{"compound": "rutile HfO2", "system": "+2% uniaxial strain along [110]", "method": "HSE03", "calculated minimum direct band gap [eV]": 5.192, "observed": "unstrained HfO2 (phase not stated): smallest direct gap 5.9 eV"}
{"compound": "Zr3Ge3N8", "space_group": "R3", "system": "+2% biaxial strain in the (0001) plane, other dimensions held", "method": "r2SCAN meta-GGA", "calculated minimum direct band gap [eV]": 2.482}
{"compound": "hexagonal Ge2Sb2Te5", "system": "-1% uniaxial strain along [1-100]", "method": "PBE0@PBE", "calculated minimum direct band gap [eV]": 0.996, "observed": "unstrained Ge2Sb2Te5 (hexagonal, P-3m1): optical gap 0.5 eV"}
{"compound": "TiO2", "space_group": "P3121", "system": "+1.6% uniaxial strain along [1-100], other dimensions held", "method": "HSEsol", "calculated minimum direct band gap [eV]": 4.945, "observed": "unstrained TiO2 (anatase, I41/amd): smallest direct gap 3.5 eV"}
{"compound": "CuCl", "space_group": "P4/nmm", "method": "DFT-LDA", "calculated minimum direct band gap [eV]": 0.906, "observed": "CuCl (F-43m): band gap 3.4 eV (0 K)"}
{"compound": "KYHf2O6", "space_group": "I-42m", "method": "HSE06@PBE", "calculated minimum direct band gap [eV]": 6.121}
{"compound": "GaAlN2", "space_group": "P3m1", "method": "GW (G0W0@PBE)", "calculated minimum direct band gap [eV]": 3.858}
{"compound": "ordered W0.75Mo0.25O3", "space_group": "Amm2", "system": "-3% uniaxial strain along [100]", "method": "HSE06@PBE", "calculated minimum direct band gap [eV]": 1.970}
{"compound": "Cs2AgBiCl6", "space_group": "Fm-3m", "system": "on the lattice of Cs2AgInCl6", "method": "DFT (PBEsol)", "calculated minimum direct band gap [eV]": 2.663}
{"compound": "PbMgSSe", "space_group": "Pmm2", "method": "HSE06@PBE", "calculated minimum direct band gap [eV]": 0.778}
{"compound": "Mg5Zn2O7", "space_group": "C2/m", "system": "+1.5% uniaxial strain along [010]", "method": "HSE06@PBE", "calculated minimum direct band gap [eV]": 5.324}
{"compound": "WMoSe2Te2", "space_group": "P3m1", "system": "-1% biaxial strain in the (0001) plane", "method": "HSE06 hybrid DFT", "calculated minimum direct band gap [eV]": 1.813}
{"compound": "orthorhombic SiS2", "system": "at 8 GPa", "method": "HSE06 hybrid DFT", "calculated minimum direct band gap [eV]": 3.220}
{"compound": "BaSrZrTiO6", "space_group": "Pmm2", "method": "HSE06 hybrid DFT", "calculated minimum direct band gap [eV]": 4.006}
{"compound": "SbTaO4", "space_group": "I-4m2", "method": "r2SCAN meta-GGA", "calculated minimum direct band gap [eV]": 2.237, "observed": "SbTaO4 (Pna21): band gap 3.7 eV (powder, diffuse reflectance)"}
{"compound": "MnSiN2", "space_group": "Pna2_1", "system": "+1.2% biaxial strain in the (001) plane", "method": "DFT (PBEsol)", "calculated minimum direct band gap [eV]": 1.433}